Q: What does GFN1-xTB (tight binding) give for Mo2W2SSe7 (Pm, #6)?
A: The volume per atom is 19.1 Å³/atom.

Task: estimate the MACE-MPA-0 (machine-learned potential) result for ordered Zr0.5Hf0.5O2 (P4/mmm, #123) (at 15 GPa).
Answer: volume per atom 10.6 Å³/atom

Task: estimate the PBE+U result for NiAgNa3O3 (Cc, #9).
Answer: volume per atom 15.4 Å³/atom

Task: estimate the GGA-PBEsol result for Nb5N6 (P63/mcm) (+3% biaxial strain in the (0001) plane).
Answer: volume per atom 11.3 Å³/atom
When unstrained Nb5N6 (P63/mcm) is measured, the volume is 11.02 Å³/atom (diffraction).

Q: What does r²SCAN give for HfW2ZrSi4 (Pmm2, #25) (at 4 GPa)?
A: The volume per atom is 15.9 Å³/atom.

Task: estimate the GGA-PBEsol result for Cs3BrI2 (I4/mmm, #139).
Answer: volume per atom 53.0 Å³/atom

Q: What does r²SCAN give for SnC7 (P-43m, #215)?
A: The volume per atom is 8.1 Å³/atom.

Task: estimate the PBE+D3(BJ) result for SnCuO2 (P4mm, #99).
Answer: volume per atom 15.1 Å³/atom

Q: What does non-SCC DFTB (tight binding) give for fluorite SiO2?
A: The volume per atom is 7.5 Å³/atom.
As measured, SiO2 (P3221) has a volume of 12.56 Å³/atom (298 K, diffraction).

Task: estimate the GGA-PBE result for Ag3AsSe3 (R3c, #161) (-3% biaxial strain in the (0001) plane).
Answer: volume per atom 25.0 Å³/atom
When unstrained Ag3AsSe3 (R3c) is measured, the volume is 23.06 Å³/atom (diffraction).

Task: estimate the GGA-PBE result for NbAuAg2O4 (P-6m2, #187).
Answer: volume per atom 15.1 Å³/atom

Q: What does r²SCAN give for bcc Co?
A: The volume per atom is 11.0 Å³/atom.
When Co (Fm-3m) is measured, the volume is 11.17 Å³/atom (diffraction).

Q: What does GGA-PBEsol give for LaTe (Pm-3m, #221)?
A: The volume per atom is 29.0 Å³/atom.
When LaTe (Fm-3m) is measured, the volume is 33.32 Å³/atom (diffraction).

Q: What does GGA-PBE give for rhombohedral TiBaO3 (R3m, #160) (at 5 GPa)?
A: The volume per atom is 12.9 Å³/atom.
Measurements on TiBaO3 (R3m) at ambient pressure find a volume of 12.83 Å³/atom (diffraction).

Q: What does WC give for Al2YLaO6 (I-42m, #121)?
A: The volume per atom is 10.5 Å³/atom.

Q: What does PBE+D3(BJ) give for S (Pmma, #51)?
A: The volume per atom is 18.4 Å³/atom.
When S (Fddd) is measured, the volume is 26.15 Å³/atom (293 K, diffraction).

Task: estimate the AM05 result for Co3Cu2 (C2/m) (-0.8% biaxial strain in the (100) plane).
Answer: volume per atom 10.6 Å³/atom

Q: What does GGA-PBE give for tetragonal SnK2Br6 (+2% uniaxial strain along [100])?
A: The volume per atom is 35.8 Å³/atom.

Task: estimate the CHGNet 0.3.0 (machine-learned potential) result for marcasite-type RuP2 (Pnnm) (+1.5% biaxial strain in the (100) plane) (remark: doubtful: it relaxed to a cell whose proportions differ from the given one's by over 8%).
Answer: volume per atom 15.1 Å³/atom
When unstrained RuP2 (Pnnm) is measured, the volume is 14.42 Å³/atom (diffraction).

Q: What does GGA-PBE give for BiLiO3 (R-3c, #167)?
A: The volume per atom is 12.4 Å³/atom.

Q: What does LAK give for calcite CaCO3 (R-3c)?
A: The volume per atom is 12.3 Å³/atom.
Experimentally, it has a volume of 12.26 Å³/atom (diffraction).

Q: What does GGA-PBE give for V2FeAuO7 (C2, #5) (+1.5% biaxial strain in the (001) plane)?
A: The volume per atom is 13.6 Å³/atom.

Q: What does rev-vdW-DF2 give for AlB5N6 (Amm2, #38) (at 3 GPa)?
A: The volume per atom is 9.2 Å³/atom.

Q: What does rSCAN give for BAlN2 (Cm)?
A: The volume per atom is 8.1 Å³/atom.